Simulation summary

In the lab, Zn3WN4 (Pmn21) shows a band gap of 4.0 eV (powder, diffuse reflectance). When hexagonal Zn3WN4 (space group P63mc, No. 186) (start: r²SCAN) is calculated with GW (G0W0 from r²SCAN), the theoretical electronic band gap is 3.88 eV. When triclinic Na23AgSi12O36 (space group P1, No. 1) is calculated with hybrid DFT (HSE06), the volume is 12.9 A^3/atom. When Pd5S2 (space group C2/c) is calculated with DFT (r2SCAN), the shear modulus of elasticity is 26 GPa and the Young's modulus (Y) is 73 GPa. We ran r²SCAN+rVV10 on NaMg2HfZr2 (space group P-6m2) and found that its theoretical density is 4.99 g/cm3, its E_compound − E_competing phases is 99 meV atom⁻¹, its cohesive energy (E_coh) is 3.82 eV/atom and its electronic DOS g(EF) is 0.70 per eV per atom. When tetragonal Hf3GeO8 (111) (space group I-42m, No. 121) is calculated with DFT (r2SCAN), the surface energy γ is 1.58 J m⁻². We ran DFT (r2SCAN) on monoclinic Y4HfNb2O12 (space group C2/m, No. 12) and found that its magnetic moment per atom is 0.00 μB per atom. We ran the study of a defect (r²SCAN, against HSE06's band edges) on H at an interstitial site (H_i) in orthorhombic LiBaAlTe3 (space group Cmcm, No. 63) and found that its defect formation energy E_f (EF at midgap, most favorable chemical potentials) is 1.35 eV and its formation energy of H_i⁺ at the VBM is 0.52 eV. We ran hybrid DFT (HSE06) on tetragonal LiMg4S4Cl (space group I4/mmm, No. 139) and found that its theoretical direct band gap is 4.42 eV. We ran r²SCAN+rVV10 on orthorhombic DyAl3C3 (011) (space group Pbca, No. 61) (remark: perhaps lowered by a distortion) and found that its surface energy γ is 2.33 J m⁻². When trigonal CuTcO4 (10-11) (space group P3121, No. 152) is calculated with r²SCAN+U+rVV10, the surface energy γ is 0.36 J m⁻². When Ni2SiP (space group Pbca) is calculated with DFT (r2SCAN), the E_form is -0.46 eV/atom. When trigonal KBa2CrTa2O9 (space group P-3m1, No. 164) is calculated with hybrid DFT (HSE06), the theoretical electronic band gap is 4.09 eV.